First-principles data

## (110) Fe3Co4Ge surface (Im-3m, No. 229)
RPBE results
ΔE_H (RPBE): -0.55 eV
ΔE_N (RPBE): -0.62 eV
RPBE adsorption energy difference E_ads(H) − E_ads(N): 0.08 eV

## ScWN2 (P-1, No. 2)
DFT-HSE06 results
computed E_g: 0.70 eV

## (111) ordered Hf0.0625Zr0.9375O2 surface (I-42m, No. 121)
DFT-r2SCAN results
γ_surf: 1.29 J/m2

## NiVO4 (C2/c)
DFT-r2SCAN results
ρ_calc: 4.35 g/cc
energy relative to competing phases: 61 meV/atom
cohesion energy: 5.30 eV/atom

## Ca7PbPd8Te8O48 (P-3), element: Pb
r2SCAN, harmonic results
single-axis r.m.s. atomic displacement √⟨u²⟩ of Pb at T = 298 K (r2SCAN meta-GGA): 0.084 Å

## K2Na2Gd4Nb2O13 (C2/c, No. 15)
DFT-r2SCAN results
remark: the magnetic order is undecided
largest local moment: 6.87 μB
saturation magnetic polarisation J_s: 0.00 T
min(E_non-FM) − E_FM: -2 meV per magnetic atom

## (20-1) RhPt2Bi4 surface (C2/m, No. 12)
DFT-r2SCAN results
WF: 4.25 eV

## Dy3U2Ru4 (I4/mmm), (001) surface
DFT-r2SCAN results
γ_surf: 1.34 J/m2

## In2Zr3Te6 (C2/m)
r2SCAN+rVV10 results
bulk modulus K: 33 GPa

## ordered Mg0.2Hg0.8Te (P3m1, No. 156)
r2SCAN+rVV10 results
bulk modulus K: 42 GPa

## (110) Fe2MoAl surface (Fm-3m, No. 225)
DFT-r2SCAN results
WF: 4.72 eV

## (1-10) CuSF surface (P-1, No. 2)
DFT-r2SCAN results
ΔE_O* (r2SCAN): 1.501 eV
r2SCAN-calculated adsorption energy E_ads for OOH: 4.27 eV
r²SCAN adsorption energy difference ΔE_O − ΔE_OOH: -2.77 eV

## Al8Hf24N15 (P3m1, No. 156), NM calculation
DFT-r2SCAN results
ρ_calc: 11.42 g/cc
cohesion energy: 6.75 eV/atom
D(E_F): 0.268 per eV per atom

## ordered Hg0.25Zn0.75Se (P-43m, No. 215)
a search for surface states (r2SCAN+rVV10) results
remark: may differ on a face or cut of like energy
computed in-gap extent of unoccupied surface states below the bulk CBM: 0.00 eV
computed intrusion of filled surface bands into the bulk gap: 0.05 eV
computed energy range of the band gap covered by surface states: 0.05 eV

## Sc2PtSi (Fm-3m), (331) surface
DFT-r2SCAN results
remark: perhaps lowered by a distortion
γ_surf: 1.07 J/m2

## Zn2TaN3 (Pmc21, No. 26)
DFT-HSE06 results
computed direct gap E_g^dir: 2.16 eV
computed energy gap including spin-orbit interaction: 1.90 eV
measured: Zn2TaN3 (alloy, P63mc): band gap = 2.4 eV (film, UV-Vis absorption)

## Ag3CdIn (P21/m, No. 11)
DFT-r2SCAN results
ΔH_f: -0.05 eV/atom

## CaCu2Ga3 (P6/mmm, No. 191), interstitial H
DFT-r2SCAN results
E_bind (single H interstitial): -0.58 eV
effective volume of one added hydrogen atom: 3.1 Å^3
net cell magnetic moment change ΔM for one added H atom: 0.00 μB

## SrAl2O4 (P63, No. 173), interstitial Mn
DFT-r2SCAN results
E_bind (single Mn interstitial): -3.84 eV
effective volume of one added manganese atom: 6.2 Å^3
net cell magnetic moment change ΔM for one added Mn atom: 5 μB

## FeSb2Se4 (C2/m)
r2SCAN+rVV10 results
energy of exfoliation: 25.2 meV/Å²
E_exf (no vdW term): 9.26 meV/Å²

## TbNi2Si2 (I4/mmm), (104) surface, no spin
DFT-r2SCAN results
γ_surf: 1.72 J/m2

## CuAl3As2Se2 (P-4m2, No. 115)
r2SCAN+rVV10 results
computed E_g: 1.35 eV

## Cu2ZnSiTe2Se2 (C2, No. 5)
r2SCAN+rVV10 results
shear modulus of elasticity: 29 GPa
elastic modulus (E): 76 GPa

## Fe5Al2Si (I4/mmm, No. 139)
DFT-r2SCAN results
bulk modulus K: 153 GPa